First-principles data

| formula | case | functional | calculated smallest direct gap [eV] | experiment |
|---|---|---|---|---|
| alpha-GeSe | nanosheet, 2 ML | rev-vdW-DF2 | 0.992 | GeSe (Pnma): smallest direct gap 1.52 eV (nanostructure, 4 layers, diffuse reflectance) |
| alpha-cristobalite GaPO4(110) surface | 9.7 Å thin film | DFT (PBE) | 4.149 | bulk GaPO4 (P3121): band gap 7.1 eV |